- anatase HfO$_{2}$: DFT-r2SCAN (remark: without LO-TO splitting) highest phonon wavenumber at q = 0 (without LO–TO splitting) 655 1/cm; vs lab value: HfO2 (P21/c): highest zone-centre phonon 773 cm⁻¹ (Raman scattering)
- MgZn$_{2}$Te$_{3}$ (space group No. 44): DFT-PBEsol (remark: without LO-TO splitting) highest phonon wavenumber at q = 0 (without LO–TO splitting) 260 1/cm
- In2Al3P4As (space group R3m): DFT-PBEsol (remark: without LO-TO splitting) highest phonon wavenumber at q = 0 (without LO–TO splitting) 455 1/cm
- Mg$_{3}$ZnS$_{4}$ (space group No. 123): DFT (LDA) (remark: without LO-TO splitting) highest phonon wavenumber at q = 0 (without LO–TO splitting) 330 1/cm
- NbCu (space group R-3m): SevenNet-0 (machine-learned potential) (remark: without LO-TO splitting) highest phonon wavenumber at q = 0 (without LO–TO splitting) 189 1/cm
- Fe11Ni (space group P-6m2): PET-OMat-S (machine-learned potential) (remark: without LO-TO splitting) highest phonon wavenumber at q = 0 (without LO–TO splitting) 293 1/cm
- cubic perovskite SrTiO$_{3}$, biaxial ε$_{∥}$ = +0.75%, (001) plane: DFT-PBEsol (remark: without LO-TO splitting) highest phonon wavenumber at q = 0 (without LO–TO splitting) 534 1/cm; vs lab value: unstrained SrTiO3 (cubic perovskite, Pm-3m): highest zone-centre phonon 546.1 cm⁻¹ (single crystal, 300 K, FTIR reflectivity)
- Ni$_{4}$TiSiO$_{8}$ (space group No. 216): DFT-PBEsol (remark: without LO-TO splitting) highest phonon wavenumber at q = 0 (without LO–TO splitting) 753 1/cm
- InScO$_{3}$ (space group No. 160), constrained to the InAlO$_{3}$ lattice: DFT-PBEsol (remark: without LO-TO splitting) highest phonon wavenumber at q = 0 (without LO–TO splitting) 788 1/cm
- NiSc (space group No. 221): DFT-r2SCAN (remark: without LO-TO splitting) highest phonon wavenumber at q = 0 (without LO–TO splitting) 202 1/cm
- Zn$_{2}$TiMnO$_{6}$ (space group No. 123): PET-OMat-S (machine-learned potential) (remark: not the ground state; without LO-TO splitting) highest phonon wavenumber at q = 0 (without LO–TO splitting) 755 1/cm
- Ta$_{3}$Co$_{3}$Ge$_{2}$Si (space group No. 174): SevenNet-l3i5 (machine-learned potential) (remark: without LO-TO splitting) highest phonon wavenumber at q = 0 (without LO–TO splitting) 381 1/cm
- MgAu$_{2}$ (space group No. 227): DFT-PBEsol (remark: without LO-TO splitting) highest phonon wavenumber at q = 0 (without LO–TO splitting) 239 1/cm
- FePdB2 (space group I-4m2): PET-OMat-S (machine-learned potential) (remark: without LO-TO splitting) highest phonon wavenumber at q = 0 (without LO–TO splitting) 688 1/cm
- cubic perovskite LiSrH$_{3}$: DFT-PBEsol (remark: without LO-TO splitting) highest phonon wavenumber at q = 0 (without LO–TO splitting) 1092 1/cm
- W$_{2}$MoS$_{6}$ (space group No. 156), biaxial ε$_{∥}$ = +3%, (0001) plane: GFN1-xTB (tight binding) (remark: doubtful: it relaxed to a cell whose proportions differ from the given one's by over 8%; without LO-TO splitting) highest phonon wavenumber at q = 0 (without LO–TO splitting) 427 1/cm
- AsGaAlP3 (space group Imm2): PET-MAD-S 1.6 (machine-learned potential) (remark: without LO-TO splitting) highest phonon wavenumber at q = 0 (without LO–TO splitting) 412 1/cm
- Zn$_{3}$SeTe$_{2}$ (space group No. 36): PBE+D3 (remark: without LO-TO splitting) highest phonon wavenumber at q = 0 (without LO–TO splitting) 225 1/cm
- CuYS$_{2}$ (space group No. 122): DFT-PBE (remark: without LO-TO splitting) highest phonon wavenumber at q = 0 (without LO–TO splitting) 307 1/cm
- H$_{2}$MnO$_{2}$, 2D sheet, in-plane ε$_{xx}$ = ε$_{yy}$ = +2%: DFT-r2SCAN (remark: without LO-TO splitting) highest phonon wavenumber at q = 0 (without LO–TO splitting) 3843 1/cm
- PbSi$_{4}$C$_{5}$ (space group No. 160): GFN1-xTB (tight binding) (remark: without LO-TO splitting) highest phonon wavenumber at q = 0 (without LO–TO splitting) 867 1/cm
- trigonal Se (space group No. 154), biaxial ε$_{∥}$ = +0.8%, (0001) plane: PBEsol+D3 (remark: without LO-TO splitting) highest phonon wavenumber at q = 0 (without LO–TO splitting) 201 1/cm; vs lab value: unstrained Se (trigonal, P3121): highest zone-centre phonon 233 cm⁻¹ (vibrational spectroscopy)
- SnO2 (space group P42/mnm), on the lattice of WO2: DFT-r2SCAN (remark: without LO-TO splitting) highest phonon wavenumber at q = 0 (without LO–TO splitting) 852 1/cm; vs lab value: unstrained SnO2 (rutile, P42/mnm): highest zone-centre phonon 779.5 cm⁻¹ (powder, 80 K, Raman spectroscopy)
- 3C-SiC (space group No. 216), biaxial ε$_{∥}$ = +1.5%, (001) plane: EDIP (force field) (remark: without LO-TO splitting) highest phonon wavenumber at q = 0 (without LO–TO splitting) 1106 1/cm; vs lab value: unstrained SiC (3C (zinc blende), F-43m): highest zone-centre phonon 797.5 cm⁻¹ (292 K, FTIR reflectance)
- PtS$_{2}$ (space group No. 164), biaxial ε$_{∥}$ = -1.6%, (0001) plane: GFN1-xTB (tight binding) (remark: without LO-TO splitting) highest phonon wavenumber at q = 0 (without LO–TO splitting) 248 1/cm; vs lab value: PtS2 (P-3m1): highest zone-centre phonon 343 cm⁻¹ (film, Raman)
- MgRu$_{2}$ (space group No. 227): DFT-PBEsol (remark: without LO-TO splitting) highest phonon wavenumber at q = 0 (without LO–TO splitting) 343 1/cm
- IrCuAl2 (space group P4/mmm): DFT-PBE (remark: without LO-TO splitting) highest phonon wavenumber at q = 0 (without LO–TO splitting) 380 1/cm
- SrAl$_{2}$TiO$_{6}$ (space group No. 44): MACE-MPA-0 (machine-learned potential) (remark: without LO-TO splitting) highest phonon wavenumber at q = 0 (without LO–TO splitting) 796 1/cm
- SrCu$_{2}$S$_{2}$ (space group No. 139): DFT-PBEsol (remark: without LO-TO splitting) highest phonon wavenumber at q = 0 (without LO–TO splitting) 307 1/cm
- SiPbN$_{2}$F$_{2}$ (space group No. 65): DFT (LDA) (remark: doubtful; without LO-TO splitting) highest phonon wavenumber at q = 0 (without LO–TO splitting) 720 1/cm
- LiTiWO$_{5}$ (space group No. 38): CHGNet 0.3.0 (machine-learned potential) (remark: without LO-TO splitting) highest phonon wavenumber at q = 0 (without LO–TO splitting) 680 1/cm
- hexagonal LaCl3 (space group P63/m): DFT-PBE (remark: without LO-TO splitting) highest phonon wavenumber at q = 0 (without LO–TO splitting) 240 1/cm; vs lab value: highest zone-centre phonon 217 cm⁻¹ (Raman scattering)